| formula | symmetry | system | theory | remark | result | experiment |
|---|---|---|---|---|---|---|
| (010)-oriented VCoSi surface | Pnma, no. 62 | d_slab = 3.6 Å | r2SCAN | - | workfunction 4.66 eV | - |
| 3R-MoS2 | R3m | sheet, 2 layers | LDA | doubtful | E_vac − E_CBM 4.42 eV | MoS2 (P63/mmc): electron affinity 4 eV |
| InGaAlN3 | P21, no. 4 | - | HSE06@PBE | - | theoretical minimum direct band gap 3.046 eV | - |
| spherocobaltite (cobalt carbonate) | - | - | LDA+U | not the ground state | highest spin moment of any atom 2.656 Bohr magnetons | - |
| (001)-oriented CuAu2 surface | C2/c, no. 15 | d_slab = 9.1 Å | EAM (force field) | - | E_surf 1.28 J/m² | - |
| (100)-oriented VPtNi surface | Imm2, no. 44 | d_slab = 5.3 Å | PBEsol | - | workfunction 4.74 eV | - |
| Hf3Zr2Se10 | P-3m1, no. 164 | neutral H interstitial, supercell size: 45 atoms, reference: pure elements | PBE+D3(BJ) | - | formation energy E_f 1.00 eV | - |
| zinc-blende SiGe | - | neutral Si vacancy, supercell of 54 atoms | PBEsol | doubtful | net spin magnetic moment per cell 0.237 Bohr magnetons; highest spin moment of any atom 0.010 Bohr magnetons | - |
| SnGeSi | P3m1 | neutral Si vacancy (next to 4 Sn), 24-atom cell, from the pure elements | TPSS | doubtful: it includes the strain energy of another functional's geometry | formation energy E_f 1.03 eV | - |
| Mn3Co2Ni7 | P2/m, no. 10 | neutral Ni vacancy (site 4 of 5), supercell of 24 atoms | PBEsol | - | average DOS within approximately ±0.4 eV of the Fermi level 1.372 states/eV per atom; spin polarisation of the electronic states near the Fermi level 15.57 %; net spin magnetic moment per cell 26.62 Bohr magnetons; highest spin moment of any atom 2.832 Bohr magnetons | - |
| LaPb3 | P4/mmm, no. 123 | neutral La vacancy, +1% biaxial strain in the (001) plane, 32-atom supercell | PBEsol | - | average DOS within approximately ±0.4 eV of the Fermi level 0.571 states/eV per atom | - |
| (010)-oriented CuAl3 surface | R-3m, no. 166 | d_slab = 7.0 Å | PBEsol | - | average nearest-neighbor distance 2.587 Å; separation of the film's two opposite outermost atomic planes 5.562 Å; closest atom–atom distance 2.468 Å | - |
| Ni2PI | Pmn21 | (100) surface, 3.5 Å film | MACE-MPA-0 (machine-learned potential) | - | E_surf 0.18 J/m² | - |
| Pd2GeSi | Pmn21, no. 31 | - | PBE | - | mean atomic volume 15.8 Å^3/atom | - |
| cinnabar cadmium telluride | P3121, no. 152 | - | PBEsol | - | mean atomic volume 30.3 Å^3/atom | CdTe (F-43m): volume 34.01 Å³/atom (diffraction) |
| (100)-oriented PtNiGe2 surface | Pmn21, no. 31 | d_slab = 7.2 Å | WC | - | workfunction 4.74 eV | - |